First-principles data

Task: estimate the r2SCAN+SOC result for a Hf2Ir3Mg(1 1 0) slab [P4/mmm] (8.9 Å thick film).
Answer: computed bandgap 0.0 eV

Q: What does SevenNet-l3i5 (machine-learned potential) give for LaZn4 [Cmcm] (remark: doubtful)?
A: The E_form is -0.3 eV/atom.
In experiments on it, the formation enthalpy is -162 kJ/mol, or -0.3358 eV/atom (powder, 298 K, solution calorimetry in liquid tin).

Q: What does HSE06+D3(BJ) give for a 2D sheet of neodymium bromide (NdBr3) [Cmcm] (2 layers thick)?
A: The computed bandgap is 2.7 eV.

Task: estimate the MS-B86bl result for P substituting for Si (next to 1 Si and 3 Sn) in GeSi2Sn [R-3m] (substituted fraction x = 1/16).
Answer: density of states within about 0.4 eV of the Fermi energy 0.180 states/eV per atom